antiperovskite Na3OCl was studied in r2SCAN meta-GGA, where its V/N equals 17.8 A^3/atom. Measurements on it find a volume of 18.18 Å³/atom (diffraction).

Within r2SCAN meta-GGA, YMoFe11(010) surface (space group Imm2) is found to have a surface energy γ of 2.30 J/m².

calcite-type scandium orthoborate(10-14) surface was studied in r2SCAN meta-GGA, where its ionization energy equals 7.10 eV.

Within r2SCAN meta-GGA, TaGe2 (space group P6222) is found to have an enthalpy of formation of -0.20 eV atom⁻¹.

Ca3Mn2O7 (space group I4/mmm) was studied in r2SCAN meta-GGA, where its mass density equals 4.31 g/cc, its E_hull (compound itself excluded from the hull) equals 18 meV per atom and its cohesive energy equals 5.44 eV atom⁻¹.

Within r2SCAN+U, Ca6FeRh3O12 (space group R32) is found to have a compression modulus of 136 GPa.

LaI4 (space group P-1) was studied in rev-vdW-DF2, where its vacuum potential step across an isolated monolayer equals 0.00 eV and its electron affinity of the freestanding monolayer equals 4.779 eV.

Pt7InSi2 (space group I4/mmm) was studied in r2SCAN meta-GGA, where its V/N equals 15.7 A^3/atom.

Hf4NiGa(100) surface (space group P4/mcc) was studied in r2SCAN meta-GGA, where its surface energy γ equals 2.05 J/m².

CaPt4Si2 (space group P42/mnm) was studied in r2SCAN meta-GGA, where its enthalpy of formation equals -0.92 eV atom⁻¹.

CF-type calcium monoaluminate was studied in HSE06 hybrid DFT, where its theoretical E_g equals 6.76 eV.

ZnIn2SnSb4 (space group I-42m) was studied in r2SCAN+rVV10, where its compression modulus equals 48 GPa.

Within r2SCAN meta-GGA, the (111) surface of Ba2Ir3O8 (space group C2/m) is found to have a surface energy γ of 0.87 J/m².

Within r2SCAN meta-GGA, ZrTiB4 (space group P6/mmm) is found to have a mass density of 5.37 g/cc, an E_hull (compound itself excluded from the hull) of 19 meV per atom, a cohesive energy of 6.93 eV atom⁻¹ and an electronic density of states at the Fermi level N(E_F) of 0.11 per eV per atom.

Within r2SCAN meta-GGA, the (112) surface of Fe3Ir8 (space group C2/m) is found to have a surface energy γ of 2.53 J/m².

Fe7Al (space group Fm-3m) was studied in r2SCAN meta-GGA, where its V/N equals 12.2 A^3/atom.